Benchmark for CeRhGe (Pnma)

### Volume
| source | value | notes |
|---|---|---|
| measured | 19.69 Å³/atom | diffraction |
| r2SCAN meta-GGA | 19.5 Å³/atom | calculated |